DFT results

- ordered Cd0.25Zn0.75Se (P-43m, #215): a thermal average over PBEsol's bands (fitted to HSE06's, with spin-orbit coupling) holes' conductivity mass on HSE06's bands 0.749 mₑ
- Ba5Ta2O10 (Cmc21, #36): r2SCANh formation energy -3.18 eV/atom
- Sc2SeS2 (Fddd), temperature: 300: r2SCAN meta-GGA lattice thermal conductivity in its best direction at 300 K by the Boltzmann equation in r2SCAN 5.35 W/(m K), mean lattice thermal conductivity with one isotope of each element at 300 K by the Boltzmann equation in r2SCAN 5.11 W/(m K), share of the heat-carrying phonons' scattering that is by four-phonon collisions at 300 K by the Boltzmann equation in r2SCAN 3.8 %, free path beyond which half of the heat is carried at 300 K by the Boltzmann equation in r2SCAN 58.2 nm, lattice thermal conductivity along a at 300 K by the Boltzmann equation in r2SCAN 5.35 W/(m K), lattice thermal conductivity along b at 300 K by the Boltzmann equation in r2SCAN 5.08 W/(m K)
- Ba4ZrO6 (R-3c, #167): HSE06 hybrid DFT calculated band gap 4.59 eV
- Y2ZnAl3 (R-3m, #166): r2SCAN meta-GGA density 4.53 g/cm³, energy above competing phases 15 meV/atom, cohesive energy 3.96 eV/atom, states at Fermi level 0.61 per eV per atom
- Sc2GaAs (Cmcm, #63): DFT (PBEsol) resistivity at 300 K of a square wire 8 nm wide 41.5 μΩ cm
- ordered Ba0.5Sr0.5V2N4 (P-31m, #162): r2SCAN meta-GGA formation energy -1.19 eV/atom
- Ag5BiO4 (P21/c, #14): r2SCAN meta-GGA volume 16.5 Å³/atom; vs lab value: volume 16.38 Å³/atom (diffraction)
- FeIr3 (Pm-3m, #221): r2SCAN meta-GGA shear modulus 162 GPa, Young's modulus 412 GPa
- Zr3SiN (Cmcm): G0W0@r2SCAN lifetime of electrons at 2 eV by G0W0 8.0 fs, inelastic mean free path of electrons at 2 eV by G0W0 3.1 nm, inelastic mean free path of electrons at 5 eV by G0W0 0.5 nm, lifetime of holes at 2 eV by G0W0 5.8 fs, inelastic mean free path of holes at 2 eV by G0W0 1.5 nm
- YCrO4 (I41/amd): r2SCAN meta-GGA net magnetic moment 0.17 μB/atom
- YFe8Al4 (I4/mmm, #139): r2SCAN meta-GGA shear modulus 64 GPa, Young's modulus 164 GPa